Computed values

When Cu3GaS4 (I-42m) is calculated with r²SCAN, the volume is 17.9 Å3/atom.
When the (110) surface of CeRh2B2C (I4/mmm) is calculated with r²SCAN, the surface energy per unit area is 1.87 J/m^2.
We ran r²SCAN on Si(CN2)2 (Pn-3m) and found that its ρ is 1.23 g/cm3, its energy above the convex hull of competing phases is 222 meV/atom and its crystal binding energy relative to isolated atoms is 5.79 eV/atom.
When Li2SbS3 (P-1) is calculated with HSE06, the calculated minimum vertical gap between the valence and conduction bands is 2.65 eV and the calculated band-gap energy (incl. SOC) is 2.58 eV.
We ran r²SCAN on BaMgPF (P4/nmm) and found that its calculated band gap is 2.14 eV.
As measured, Ag2PbP2O7 (P-1) has a volume of 14.17 Å³/atom (diffraction). When Ag2PbP2O7 (P-1) is calculated with r²SCAN, the volume is 13.9 Å3/atom.
We ran r²SCAN on Ca6MnN5 (P63/mcm) and found that its ρ is 2.98 g/cm3, its energy above the convex hull of competing phases is -19 meV/atom and its crystal binding energy relative to isolated atoms is 4.33 eV/atom.
When TlAl(CO3)2 (R-3) is calculated with HSE06, the calculated band gap is 5.36 eV.